According to PET-OMAD-S (machine-learned potential), WSO₆ (P4mm) has a highest zone-center phonon frequency of the computed cell of 1276 1/cm.

At the PBE0@PBE level, strontium difluoride (Pnma) (sheared by +2.4% between the [001] and [010] axes) shows a calculated Eg (direct) of 9.888 eV.

According to PET-OMat-S (machine-learned potential), IrMoO₆ (P4/mmm) (at p = 20 GPa) has an average volume per atom of 12.6 A^3/atom.

In experiments on Si (Fd-3m), the shear modulus is 68.1 GPa (isotropic-solid value), the Poisson's ratio is 0.279 and the microindentation hardness is 11.27 GPa. In experiments on Si (phase not stated), the Young's modulus is 164 GPa (polycrystal, indentation modulus, as-grown fluidized-bed granules, nanoindentation). According to PBEsol, 2H-elemental silicon has an arithmetic mean of the Voigt and Reuss shear moduli of 60.68 GPa, an aggregate Young's modulus Y (VRH) of 149.8 GPa, a relative energy (diamond lattice taken as zero) of 9.20 meV per atom, a Voigt-Reuss-Hill Poisson ratio ν_VRH of 0.234 and an estimated Vickers hardness (empirical correlation) of 9.163 GPa.

At the PBEsol level, Ga₆ZnSiN₈ (Pm) (cell parameters taken from ZnIn₆SiN₈) shows a calculated VBM–CBM gap of 0.27 eV.

According to LDA, SnSbF (P6̄m2) (at p = 8 GPa) has a DOS within ~0.2 eV of EF of 0.406 states/eV per atom and a mean Fermi velocity ⟨vF⟩ of 7.846 10⁵ m/s.

At the PBEsol level, Hf₂ZrBa₃O₉ (Cmmm) (remark: doubtful) shows a mh* (harmonic average over directions) of 1.198 m₀.

According to PBE, a two-dimensional (2D) nanosheet of HfSTe (strained +1% along both in-plane axes) has an electron affinity of 4.60 eV.

At the PBE level, a two-dimensional (2D) nanosheet of Y₂C₂IBr (remark: doubtful: the k-mesh, or the interpolation on it, may be too coarse) shows a DOS within ~0.2 eV of EF of 0.307 states/eV per atom.

According to HSE06, ordered Sn₀.₂₅Si₀.₂₅Ge₀.₅ (C2/m) (+2% (001) biaxial strain) has a calculated VBM–CBM gap of 0.33 eV.

As measured, CaMoO4 (I41/a) has a = 5.226, c = 11.43 Å (scheelite, 298 K, X-ray diffraction) and a density of 4.34 g/cm³ (powellite). According to PBEsol, scheelite-type calcium molybdenum oxide has a cell parameter a of 5.205 Å, a cell parameter along the c axis of 11.30 Å, a ρ of 4.338 g/cm³ and a mean nearest-neighbor separation of 1.885 Å.

At the MACE-MPA-0 (machine-learned potential) level, a sheet of GeSe (remark: doubtful: it relaxed to a cell whose proportions differ from the given one's by over 8%) shows a min. optical phonon freq. at Γ (imag. as negative) of 68.31 1/cm.

According to BLYP, HfZr2TiN4 (Fmmm) has a DOS within ~0.4 eV of EF of 0.402 states/eV per atom.

At the SevenNet-l3i5 (machine-learned potential) level, InGaS3 (C2/m) shows an average volume per atom of 22.2 A^3/atom.

Experiment gives Na2CO3 (C2/m) a volume of 11.39 Å³/atom (110 K, diffraction). At the PBE level, monoclinic disodium carbonate shows an average volume per atom of 12.0 A^3/atom.

At the r2SCAN level, AgCuAl (I4mm) (at 16 GPa) shows an average volume per atom of 13.0 A^3/atom.

According to EAM (force field), FeCo (Cmmm) has an arithmetic mean of the Voigt and Reuss shear moduli of 68.85 GPa, an aggregate Young's modulus Y (VRH) of 184.1 GPa, a total-energy difference E − E_P6̄m2 of -34.49 meV per atom, a Voigt-Reuss-Hill Poisson ratio ν_VRH of 0.337, a polycrystalline longitudinal sound velocity of 5.772 km/s and a polycrystalline transverse sound velocity of 2.864 km/s.

According to PBEsol, FeMnBi₂O₆ (R3) (+3% equibiaxial strain in (0001), other strain components zero) (remark: doubtful) has a strain energy of 21.25 meV per atom.

At the PBE level, Pb₃Y (Pm3̄m) (remark: doubtful) shows a mean Fermi velocity ⟨vF⟩ of 6.477 10⁵ m/s.

According to PBE, scandium orthoaluminate perovskite (Pnma) (+2.4% equibiaxial strain in (001), other strain components zero) (remark: without LO-TO splitting) has a highest-frequency Γ mode without LO–TO splitting of 647 1/cm.

According to PBEsol, Hg₄SeTe₂S (Pm) (Pm ordering, 46% unlike pairs) has a cell parameter a of 6.255 Å, a unit cell dimension b of 4.426 Å, a cell parameter along the c axis of 8.875 Å, a ρ of 7.897 g/cm³ and a mean nearest-neighbor separation of 2.645 Å.

In the lab, CaSi (Cmcm) shows a volume of 24.22 Å³/atom (diffraction). At the PBEsol level, CrB-type CaSi (Cmcm) shows an average volume per atom of 23.1 A^3/atom.

According to PBEsol, Ca3BN3 (P4/mmm) (+2.25% uniaxial strain along [100]) (remark: doubtful) has a mh* (harmonic average over directions) of 0.616 m₀.

According to PW91, ScGa₂B₃As₆ (P3m1) has an average volume per atom of 19.3 A^3/atom.